Computed values

| Formula | Symmetry | Case | Method | Remark | Result | measured |
|---|---|---|---|---|---|---|
| Cu₂CdSiS₄ | I4̄2m | - | DFT-HSE06 | - | cell length a 5.473 Å; lattice parameter c 10.38 Å; mass density 4.227 g/cc; average nearest-neighbor distance ⟨dNN⟩ 2.240 Å; average distance from S to its 4 nearest neighbors 2.339 Å | Cu2CdSiS4 (wurtz-stannite, Pmn21): density = 4.258 g/cm³ (300 K, X-ray) |
| Ga2AlAsSb2 | P3m1 | - | DFT-r2SCAN | - | cell length a 4.244 Å; lattice parameter c 10.41 Å; mass density 4.961 g/cc; average nearest-neighbor distance ⟨dNN⟩ 2.558 Å; distance from gallium to the closest atom in its first coordination shell 2.455 Å; distance from Ga to its farthest first-shell neighbor 2.659 Å | - |
| Mg₃Ga₂O₆ (magnesium gallium oxide) | R3m | -1.6% biaxial strain in the (0001) plane | DFT-r2SCAN | - | cell length a 3.164 Å; lattice parameter c 41.16 Å; mass density 4.304 g/cc; average nearest-neighbor distance ⟨dNN⟩ 1.933 Å; distance from magnesium to the closest atom in its first coordination shell 1.929 Å; distance from Mg to its farthest first-shell neighbor 1.971 Å | - |
| ordered LaP₀.₅Sb₀.₅ | P4/mmm | - | DFT-PBEsol | - | cell length a 4.406 Å; lattice parameter c 6.238 Å; mass density 5.905 g/cc; average nearest-neighbor distance ⟨dNN⟩ 3.115 Å | - |
| MgAl2B6 | P6/mmm | - | DFT-r2SCAN | - | cell length a 5.237 Å; lattice parameter c 3.292 Å; mass density 3.040 g/cc; average nearest-neighbor distance ⟨dNN⟩ 1.949 Å | - |
| rock-salt TaC | Fm-3m | +3% uniaxial strain along [111] | DFT-r2SCAN | - | cell length a 4.485 Å; mass density 14.22 g/cc; average nearest-neighbor distance ⟨dNN⟩ 2.242 Å; distance from carbon to the closest atom in its first coordination shell 2.242 Å; distance from C to its farthest first-shell neighbor 2.242 Å; strain averaged over the two transverse directions -0.780 % | unstrained TaC (Fm-3m): a = 4.456 Å; unstrained TaC (NaCl type, Fm-3m): density = 14.5 g/cm³ (X-ray density) |
| AsCl₂Br | P1 | at 4 GPa | HSE06+D3 | - | cell length a 3.851 Å; length of lattice vector b 5.240 Å; lattice parameter c 5.954 Å; mass density 3.684 g/cc; average nearest-neighbor distance ⟨dNN⟩ 2.231 Å; distance from arsenic to the closest atom in its first coordination shell 2.192 Å | - |
| Nowotny–Juza LiZnAs | - | - | DFT-r2SCAN | - | cell length a 5.906 Å; mass density 4.748 g/cc; average nearest-neighbor distance ⟨dNN⟩ 2.557 Å; distance from lithium to the closest atom in its first coordination shell 2.557 Å; distance from Li to its farthest first-shell neighbor 2.557 Å | a = 5.939 Å (powder, X-ray diffraction), density = 4.58 g/cm³ (zincblende) |
| ScGe (scandium germanide) | Cmcm | -0.8% biaxial strain in the (001) plane | DFT-r2SCAN | - | cell length a 3.976 Å; length of lattice vector b 10.01 Å; lattice parameter c 3.787 Å; mass density 5.183 g/cc; average nearest-neighbor distance ⟨dNN⟩ 2.675 Å; distance from scandium to the closest atom in its first coordination shell 2.740 Å | ScGe (Cmcm): a = 4.007, b = 10.06, c = 3.762 Å (powder, diffraction, on the paper's own axes) |
| BaCuO₄ (barium copper oxide) | P1̄ | - | DFT-HSE06 | - | cell length a 4.726 Å; length of lattice vector b 6.211 Å; mass density 5.055 g/cc; average nearest-neighbor distance ⟨dNN⟩ 1.754 Å; average distance from Cu to its 4 nearest neighbors 1.833 Å | - |
| YAlO₃ perovskite | - | +1.2% uniaxial strain along [100] | DFT-r2SCAN | - | cell length a 5.390 Å; length of lattice vector b 7.352 Å; lattice parameter c 5.166 Å; mass density 5.317 g/cc; average nearest-neighbor distance ⟨dNN⟩ 1.973 Å; distance from yttrium to the closest atom in its first coordination shell 2.255 Å | YAlO3 (Pnma): a = 5.329, b = 7.37, c = 5.178 Å (single crystal, single-crystal X-ray diffraction, on the paper's own axes); unstrained YAlO3 (orthorhombic perovskite, Pnma): density = 5.35 g/cm³ |
| SrBiBS₄ | C2/m | - | DFT-r2SCAN | - | cell length a 14.46 Å; length of lattice vector b 6.200 Å; lattice parameter c 7.597 Å; mass density 4.345 g/cc; average nearest-neighbor distance ⟨dNN⟩ 2.190 Å; β angle of the conventional unit cell 102.2 ° | - |
| SiGe7 | P-4m2 | at 8 GPa | DFT-HSE06 | - | cell length a 3.887 Å; lattice parameter c 10.95 Å; mass density 5.386 g/cc; average nearest-neighbor distance ⟨dNN⟩ 2.372 Å; distance from silicon to the closest atom in its first coordination shell 2.351 Å; distance from Si to its farthest first-shell neighbor 2.351 Å | - |
| NaTl₂AlF₆ (sodium thallium aluminum fluoride) | Fm3̄m | - | DFT-HSE06 | - | cell length a 8.416 Å; mass density 6.382 g/cc; average nearest-neighbor distance ⟨dNN⟩ 2.115 Å | - |
| Nb₂O₅ (niobium oxide) | C2/m | +1% uniaxial strain along [001] | DFT-r2SCAN | - | cell length a 8.372 Å; length of lattice vector b 6.763 Å; lattice parameter c 5.540 Å; mass density 3.606 g/cc; average nearest-neighbor distance ⟨dNN⟩ 1.852 Å; distance from niobium to the closest atom in its first coordination shell 1.815 Å | unstrained Nb2O5 (phase not stated): density = 4.47 g/cm³ (theoretical (fully dense)) |
| CaHOF | R3m | - | DFT-r2SCAN | - | cell length a 3.576 Å; lattice parameter c 14.83 Å; mass density 2.308 g/cc; average nearest-neighbor distance ⟨dNN⟩ 1.524 Å; distance from hydrogen to the closest atom in its first coordination shell 0.969 Å; distance from H to its farthest first-shell neighbor 0.969 Å | - |
| Cu2CdGeSe3Te | Cm | - | DFT-r2SCAN | - | cell length a 8.328 Å; length of lattice vector b 8.298 Å; lattice parameter c 6.977 Å; mass density 5.751 g/cc; average nearest-neighbor distance ⟨dNN⟩ 2.464 Å; β angle of the conventional unit cell 125.9 ° | - |
| Ti₂PtSSe₅ | P3m1 | at 4 GPa | r2SCAN+rVV10 | - | cell length a 3.534 Å; lattice parameter c 16.42 Å; mass density 6.711 g/cc; average nearest-neighbor distance ⟨dNN⟩ 2.494 Å; average Ti-site bond length (6 nearest neighbors) 2.536 Å | - |
| WTiSe₃Te | P3m1 | -1.5% biaxial strain in the (0001) plane | rVV10 | - | cell length a 3.410 Å; lattice parameter c 27.01 Å; mass density 7.279 g/cc; average nearest-neighbor distance ⟨dNN⟩ 2.631 Å; distance from tellurium to the closest atom in its first coordination shell 2.781 Å; distance from Te to its farthest first-shell neighbor 2.784 Å | - |
| phi-AgIn₂ | I4/mcm | - | DFT-r2SCAN | doubtful: the k-mesh, or the interpolation on it, may be too coarse | cell length a 6.853 Å; lattice parameter c 5.735 Å | a = 6.883, c = 5.615 Å (CuAl2 type) |
| ScPb₂TaO₆ (scandium lead tantalum oxide) | Amm2 | - | DFT-r2SCAN | - | cell length a 8.122 Å; length of lattice vector b 5.807 Å; lattice parameter c 5.887 Å; mass density 8.807 g/cc; average nearest-neighbor distance ⟨dNN⟩ 2.044 Å | - |
| NbGaF₆ (niobium gallium fluoride) | P312 | +1.6% biaxial strain in the (0001) plane | DFT-PBEsol | doubtful | cell length a 5.707 Å; lattice parameter c 5.368 Å | - |
| Sr₂H₄SeS₃ | Cm | -2% uniaxial strain along [001] | r2SCAN+D3(BJ) | - | cell length a 14.33 Å; length of lattice vector b 4.728 Å; lattice parameter c 7.928 Å; mass density 2.648 g/cc; average nearest-neighbor distance ⟨dNN⟩ 1.694 Å; distance from sulfur to the closest atom in its first coordination shell 1.341 Å | - |
| In2GaAl3Sb6 | C222 | - | DFT-r2SCAN | - | cell length a 6.295 Å; length of lattice vector b 18.88 Å; lattice parameter c 6.288 Å; mass density 4.937 g/cc; average nearest-neighbor distance ⟨dNN⟩ 2.699 Å | - |